chalcopyrite-type zinc germanium diphosphide, neutral zinc vacancy, 32-atom cell by r²SCAN => calculated max. energy gap near EF 1.405 eV, calculated highest occupied to lowest unoccupied eigenvalue gap 0.000 eV [experiment: undoped ZnGeP2 (I-42d): band gap = 2.2 eV]
CdI2-type hafnium(IV) sulfide by optB88-vdW => calculated max. energy gap near EF 0.876 eV, calculated highest occupied to lowest unoccupied eigenvalue gap 0.876 eV [experiment: band gap = 2.01 eV (CdI2-type layered hexagonal, single crystal, 300 K, optical absorption)]
barium calcium tungsten oxide (#87), neutral barium vacancy, 30-atom cell by GGA-PBEsol => calculated max. energy gap near EF 2.851 eV, calculated highest occupied to lowest unoccupied eigenvalue gap 0.000 eV [experiment: undoped Ba2CaWO6 (I4/m): band gap = 3.6 eV (powder, diffuse reflectance)]
ordered Si0.5Ge0.5 (#8), neutral germanium-on-silicon antisite (site 4 of 5), 30-atom cell by HSE06 => calculated max. energy gap near EF 1.212 eV, calculated highest occupied to lowest unoccupied eigenvalue gap 1.212 eV [experiment: Si0.5Ge0.5 (alloy, amorphous): optical gap = 1.45 eV (film, hydrogenated a-Si,Ge:H, about 50 at.% Ge, glow discharge, Tauc plot)]
RbCs2I3 (#139), neutral rubidium-on-cesium antisite, 30-atom cell by LDA => calculated max. energy gap near EF 3.734 eV, calculated highest occupied to lowest unoccupied eigenvalue gap 3.734 eV
H2MnO2, neutral manganese vacancy in a sheet, 35-atom cell by GGA-PBEsol (remark: not the ground state) => calculated max. energy gap near EF 0.489 eV, calculated highest occupied to lowest unoccupied eigenvalue gap 0.489 eV
Bi2Sb2STe5 (#8), neutral tellurium vacancy (site 1 of 5), 30-atom cell by HSE06@PBE => calculated max. energy gap near EF 0.469 eV, calculated highest occupied to lowest unoccupied eigenvalue gap 0.469 eV
stishovite (SiO2) (P42/mnm), N substituting for O, 25% N by PBEsol+D3(BJ) => calculated max. energy gap near EF 3.888 eV, calculated highest occupied to lowest unoccupied eigenvalue gap 0.000 eV [experiment: undoped SiO2 (P42/mnm): optical gap = 8.75 eV (single crystal, 290 K, optical absorption threshold)]
rhombohedral diantimony tritelluride (#166) by HSE06 => calculated max. energy gap near EF 0.472 eV, calculated highest occupied to lowest unoccupied eigenvalue gap 0.472 eV [experiment: band gap = 0.3 eV (300 K)]
zinc blende gallium monophosphide (#216), neutral gallium vacancy, 32-atom cell by GGA-PBE (remark: doubtful: the moment doesn't fit the electron count, so bands are partly filled on this k-mesh) => calculated max. energy gap near EF 1.313 eV, calculated highest occupied to lowest unoccupied eigenvalue gap 0.000 eV [experiment: undoped GaP (F-43m): band gap = 2.27 eV]
Mg4SnGeSi2N8 (P1) by r²SCAN+rVV10 => calculated max. energy gap near EF 3.190 eV, calculated highest occupied to lowest unoccupied eigenvalue gap 3.190 eV
ordered Ge0.4Si0.6 (#12), arsenic substituting for germanium (next to 1 Ge and 3 Si), 1 in 12 by GGA-PBEsol => calculated max. energy gap near EF 0.396 eV, calculated highest occupied to lowest unoccupied eigenvalue gap 0.000 eV